{"formula": "gamma-TiAl", "sg": "P4/mmm", "case": "at 4 GPa", "xc": "PBEsol", "lowest optical phonon at the zone centre (negative if imaginary) [cm⁻¹]": 283.9, "resistivity from phonons at 300 K (in the basal plane) [μΩ cm]": 15.55, "resistivity from phonons at 300 K (along c) [μΩ cm]": 28.83, "electron-phonon coupling constant λ": 0.431, "electrons' mean free path at 300 K [nm]": 5.361, "experiment": "TiAl (phase not stated) at ambient pressure: resistivity = 48.5 μΩ cm (fused sample)"}
{"formula": "WC-type niobium nitride", "xc": "RPBE", "density of states within about 0.4 eV of the Fermi level [states/eV per atom]": 0.130}
{"formula": "ZrSiC₂", "sg": "R3m, rhombohedral", "case": "uniaxial strain ∥ [0001]: +2.25%, transverse dimensions constant", "xc": "PBEsol", "mean distance to the nearest neighbour [Å]": 1.991, "shortest distance from C to its first shell of neighbours [Å]": 1.927, "longest distance from C to its first shell of neighbours [Å]": 2.124}
{"formula": "rock-salt ScS", "sg": "Fm-3m", "case": "+2.25% uniaxial strain along [110]", "xc": "r2SCAN", "calculated band gap [eV]": 0.00, "experiment": "unstrained ScS (Fm-3m): band gap = 0 eV (a metal, no gap)"}
{"formula": "YScInN₃", "sg": "P3m1, trigonal", "xc": "LAK", "remark": "doubtful", "hole mass (harmonic mean over directions) [m_e]": 0.460}
{"formula": "perovskite KZnF3", "sg": "Pm-3m", "xc": "GW (G0W0@PBE)", "calculated smallest direct gap [eV]": 9.154}
{"formula": "ScAl₂N₃", "sg": "P3m1, trigonal", "case": "+2% [0001] uniaxial strain", "xc": "GLLB-SC", "mean electron mass [m_e]": 1.27}
{"formula": "orthorhombic silicon disulfide", "case": "+2.4% biaxial strain parallel to (100)", "xc": "MACE-MPA-0+D3(BJ) (machine-learned potential)", "energy relative to the unstrained cell [meV/atom]": 6.283, "mean in-plane stress, positive in tension [GPa]": 1.671}
{"formula": "rock salt hafnium nitride", "xc": "r2SCAN", "density of states within about 0.2 eV of the Fermi level [states/eV per atom]": 0.298, "mean Fermi velocity [10⁵ m/s]": 11.14, "Drude plasma energy (mean over directions) [eV]": 9.340, "resistivity times mean free path, ρλ (mean over directions) [10⁻¹⁶ Ω m²]": 6.543, "experiment": "HfN (Fm-3m): plasma energy = 8.09 eV (film, 295 K, Drude-Lorentz fit to published optical spectra)"}
{"formula": "zinc blende ZnSe", "sg": "F4̄3m, cubic", "xc": "PBE", "volume [Å³/atom]": 23.5, "experiment": "volume = 22.55 Å³/atom (diffraction)"}
{"formula": "purple plague (AuAl2)", "sg": "Fm-3m", "case": "at 5 GPa", "xc": "PBEsol", "density of states within about 0.2 eV of the Fermi level [states/eV per atom]": 0.298, "mean Fermi velocity [10⁵ m/s]": 10.92, "Drude plasma energy (mean over directions) [eV]": 7.697, "resistivity times mean free path, ρλ (mean over directions) [10⁻¹⁶ Ω m²]": 9.906}
{"formula": "D022 TiAl3", "sg": "I4/mmm", "case": "-0.8% uniaxial strain along [001]", "xc": "EAM (force field)", "remark": "doubtful: it relaxed to a cell whose proportions differ from the given one's by over 8%", "energy relative to the unstrained cell [meV/atom]": 0.268, "uniaxial stress, positive in tension [GPa]": -0.640}
{"formula": "SrLi", "sg": "Pm-3m", "xc": "PBE+SOC", "energy of formation [eV/atom]": -0.05}
{"formula": "CaCl₂ (calcium chloride)", "sg": "Fm3̄m, cubic", "case": "using the SrCl₂ cell parameters", "xc": "r2SCAN", "calculated smallest direct gap [eV]": 5.433, "experiment": "unstrained CaCl2 (Pnnm): band gap = 10.5 eV (single crystal, XPS and quantum yield)"}
{"formula": "CoCuAl₂", "sg": "Fm3̄m, cubic", "xc": "PBEsol", "remark": "without LO-TO splitting", "top optical phonon [cm-1]": 331}
{"formula": "beta-cristobalite silica", "sg": "I4̄2d, tetragonal", "case": "-3% biaxial strain parallel to (001)", "xc": "non-SCC DFTB (tight binding)", "energy relative to the unstrained cell [meV/atom]": 2.978, "mean in-plane stress, positive in tension [GPa]": -1.138}